DFT results

HSE06 gives ordered ZnS₀.₆Se₀.₂Te₀.₂ (Imm2) a volume of 22 Å³ per atom.
HISS gives cadmium orthosilicate (Cd₂SiO₄) (I4/mmm) (on the lattice of Sr2SiO4) (remark: without LO-TO splitting) a highest zone-center phonon of 623 cm⁻¹.
r2SCAN gives fct CoPt (+1.2% uniaxial strain along [110]) a lowest optical phonon at the zone centre (negative if imaginary) of 150.3 cm⁻¹.
HSE06 gives Sc₄AsSb₂Bi (P2/m) (remark: without LO-TO splitting) a highest zone-center phonon of 271 cm⁻¹.
BEEF-vdW predicts that ordered In₀.₅Ga₀.₅At₃ (C2) has an energy of mixing from InAt3 and GaAt3 in the C2/m structure of 3.659 meV/atom.
LDA predicts that tungsten oxytetrachloride (WOCl₄) (I4) (+1% biaxial strain in the (001) plane) has a computed band gap of 1.8 eV.
PBEsol gives TaAg₃ (P6̄m2) (remark: doubtful) a resistivity times mean free path, ρλ (along c) of 24.93 10⁻¹⁶ Ω m².
SevenNet-0+D3(BJ) (machine-learned potential) predicts that B-type yttrium oxide (+0.75% uniaxial strain along [100]) has a volume of 14 Å³ per atom. Experimentally, unstrained Y2O3 (Ia-3) has a volume of 14.87 Å³/atom (diffraction).
PBEsol predicts that zinc-blende AlP (F-43m) (+2.4% uniaxial strain along [111]) (remark: without LO-TO splitting) has a highest zone-center phonon of 429 cm⁻¹. Experimentally, unstrained AlP (zincblende, F-43m) has a zone-centre TO phonon of 54.62 meV (300 K).
PET-MAD-S 1.6 (machine-learned potential) gives Na₄AgF₄Br (Cm) a formation energy of -2.3 eV per atom.
r2SCAN gives HfAuIn (F4̄3m) a formation energy of -0.5 eV per atom.
PBEsol gives Pt₂B (P6₃/mmc) (+2.25% biaxial strain in the (0001) plane) (remark: without LO-TO splitting) a highest zone-center phonon of 493 cm⁻¹.